Simulation summary

[DFT-PBEsol] tetragonal TmAu2 [I4/mmm]: a = 3.634 angstrom, c = 8.847 angstrom; vs lab value: a = 3.648, c = 8.9 Å (MoSi2 type)
[DFT (r2SCAN)] rock-salt LaN [Fm-3m]: ΔEf = -1.53 eV/atom; vs lab value: formation enthalpy -299.4 kJ/mol (298 K)
[B3LYP] trigonal TlAgSe2 [P-31m]: cell volume per atom = 61.4 A^3/atom; vs lab value: volume 28.01 Å³/atom (diffraction)
[SCAN] Tl2Hg3Te4 [C2/c]: ΔEf = -0.22 eV/atom